Calculated properties

hcp cobalt in P6_3/mmc by rev-vdW-DF2 (remark: only collinear orders in a small cell were searched) => total magnetic moment per formula unit 1.58 Bohr magnetons, maximum on-site magnetic moment 1.58 Bohr magnetons [experiment: ordered moment 1.71 μB (powder, for Co)]
NiBr2 in R-3m by rev-vdW-DF2 (remark: open d shells are described poorly without a U; only collinear orders in a small cell were searched) => total magnetic moment per formula unit 0.00 Bohr magnetons, maximum on-site magnetic moment 1.36 Bohr magnetons [experiment: ordered moment 2 μB (CdCl2 type, for Ni)]